{"compound": "orthorhombic Al2ScGaO6", "space_group": "No. 51", "system": "Pmma order with 33% unlike pairs", "method": "HSEsol", "calculated E_g [eV]": 4.32}
{"compound": "zinc-blende ZnS", "system": "-1.5% biaxial strain in the (110) plane", "method": "PBEsol", "ε(0)": 8.8, "expt.": "unstrained ZnS (sphalerite, F-43m): static permittivity 8.3 (mineral)"}
{"compound": "hexagonal BiMn2Cl", "space_group": "No. 187", "method": "PBEsol", "maximum atom-resolved spin moment [μB]": 4.128}
{"compound": "Ge3Si3N8", "space_group": "R-3m", "system": "+1.5% biaxial strain in the (0001) plane, other dimensions held", "method": "SevenNet-0 (machine-learned potential)", "strain-induced change in total energy [meV atom⁻¹]": 8.686, "average in-plane normal stress (+ tensile, − compressive) [GPa]": 9.344}
{"compound": "monoclinic ScB2N3", "space_group": "No. 12", "method": "rev-vdW-DF2", "formation energy [eV/atom]": -1.26}
{"compound": "C", "space_group": "Ia-3", "method": "SCC-DFTB (tight binding)", "volume [Å³/atom]": 5.6, "expt.": "C (Fd-3m): volume 5.67 Å³/atom (323 K, diffraction)"}
{"compound": "BaAl2HfO6", "space_group": "P4/mmm", "system": "at 10 GPa", "method": "revTPSS", "calculated E_g [eV]": 2.11}
{"compound": "orthorhombic ordered TiPtGe0.5Si0.5", "space_group": "No. 31", "method": "PBEsol", "remark": "doubtful: the average over energy may be far from the value at the Fermi level itself, and can even change the other way", "DOS within ~0.4 eV of E_F [states/eV per atom]": 0.445}